orthorhombic K4Sn3Se8 in Ccce by r2SCAN meta-GGA -> V/N 32.1 Å³/atom
tetragonal KTi2As2O in P4/mmm, ISPIN = 1 by r2SCAN meta-GGA -> V/N 20.1 Å³/atom
cubic V6FeAl in Pm-3, (210) facet by r2SCAN meta-GGA -> surface energy σ 2.59 J/m^2
K2SrSnTe4 in I-42m by HSE06 hybrid DFT -> calculated lowest direct bandgap 1.63 eV, bandgap calculated with spin–orbit coupling (SOC) 1.57 eV
Y3SiN2 in Pmmn, (001) surface by r2SCAN+rVV10 -> surface energy σ 1.29 J/m^2
tetragonal Zr2Co2Pb in P4/mbm by r2SCAN meta-GGA -> D_calc 9.41 g/cm^3, energy above the lowest-energy combination of other phases 37 meV/atom, atomization energy per atom 4.99 eV/atom, density of states at the Fermi level 0.27 per eV per atom
Bi2PdO4 in P4/ncc, (001) surface by r2SCAN meta-GGA -> VBM depth below vacuum 4.57 eV
orthorhombic Ca3Ti2O7 in Cmc21 by DD-RSH-CAM -> calculated band gap 5.29 eV; vs lab value: band gap = 3.94 eV (single crystal, 300 K, optical absorption)
rhombohedral InAsTe3 in R3m by r2SCAN meta-GGA -> V/N 31.0 Å³/atom
Mg8MnIn7F40 in C2 by r2SCAN meta-GGA -> shear modulus 39 GPa, tensile modulus 103 GPa
ScZr in P-6m2 by r2SCAN meta-GGA -> Wulff shape elongation 1.05, ECS flatness 1, weighted surface energy of the Wulff shape 1.48 J/m^2, energy of formation of a 5 nm nanocrystal 0.301 eV/atom, sphericity of the equilibrium crystal shape 0.97
cubic Fe13Ge3 in Pm-3m, (100) facet by RPBE -> E_ads(H) from RPBE -0.31 eV, E_ads(N) from RPBE -0.97 eV, DFT-RPBE ΔΔE_ads(H − N) 0.658 eV
cubic Pb2Y2O7 in Fd-3m by G0W0 from r2SCAN (with r2SCAN's spin-orbit coupling added) -> calculated G0W0+SOC direct band gap 2.48 eV, calculated offset of the smallest direct gap above the band gap in G0W0 with SOC 0.00 eV
fairfieldite (Ca2Mn(PO4)2·2H2O), (110) facet by r2SCAN+U+rVV10 -> surface energy σ 0.64 J/m^2
monoclinic Zr2ZnGa3 in Cm, (20-1) facet by r2SCAN meta-GGA -> surface energy σ 1.52 J/m^2
tetragonal TaTe4 in P4/mcc, point defect He_i by r2SCAN+rVV10 -> interstitial helium binding energy -0.15 eV, lattice volume expansion due to a single helium interstitial 6.4 Å3, total magnetic moment of the cell with one extra He atom relative to the pristine cell 0.00 Bohr magnetons
hexagonal Ba2CuCd in P63/mmc, (0001) facet by r2SCAN meta-GGA (remark: on (0001), next to Ba, Cd and Cu) -> ΔE‡_diss(N2*, r²SCAN) 1.25 eV, r2SCAN E_act for surface dissociation of N2 (gas-phase initial state) 0.77 eV, r2SCAN energy of N2 fragments coadsorbed on neighboring sites -0.60 eV, r²SCAN transition state energy for dissociative chemisorption of N2 0.766 eV
triclinic ordered Ge0.1875Si0.8125 in P1, (100) facet by r2SCAN meta-GGA (remark: may be polar) -> surface energy σ 1.58 J/m^2
monoclinic Zr2SnO6 in C2/m by PBE0 -> V/N 11.4 Å³/atom
TlAuBr3 in Cmc21, (010) surface by r2SCAN+rVV10 -> surface energy σ 0.14 J/m^2
tetragonal NdMn2Si2 in I4/mmm by r2SCAN meta-GGA -> K0 91 GPa
tetragonal Zr4TaAl3 in I4/mcm, (411) facet by r2SCAN meta-GGA -> r2SCAN E_ads(H2O, molecular) -1.08 eV
hexagonal MgZrN2 in P63/mmc by r2SCAN meta-GGA -> formation energy per atom -1.41 eV/atom
hexagonal Sc2MnNi3 in P63/mmc, (10-10) facet by r2SCAN meta-GGA -> surface energy σ 1.91 J/m^2
orthorhombic As2Se5 in Fdd2 by HSE06 hybrid DFT -> calculated band gap 2.44 eV
Ba2Sc2O5 in C2/m by r2SCAN meta-GGA -> D_calc 4.96 g/cm^3, energy above the lowest-energy combination of other phases 71 meV/atom, atomization energy per atom 6.28 eV/atom
cubic Ta3SiN4 in Pm-3m by r2SCAN meta-GGA -> V/N 10.6 Å³/atom
cubic Ti3TaN in Pm-3m, (100) facet by r2SCAN meta-GGA (remark: on the TiTa side of (100), with the saddle 0.78 eV below the gas) -> r2SCAN E_act for surface dissociation of H2O (gas-phase initial state) 0.00 eV
orthorhombic Ga5Ge in Cmmm, (221) facet by r2SCAN meta-GGA -> surface energy σ 0.32 J/m^2
monoclinic Y4Ga2O9 in P21/c by r2SCAN meta-GGA -> K0 135 GPa
orthorhombic Ca7Rh20B14 in Fmmm by r2SCAN meta-GGA -> shear modulus 104 GPa, tensile modulus 265 GPa
tetragonal ordered Hf0.8Zr0.2N in I4/m, (001) facet by r2SCAN meta-GGA (remark: on (001), with the saddle 0.08 eV below the gas) -> r2SCAN E_act for surface dissociation of NH3 (gas-phase initial state) 0.00 eV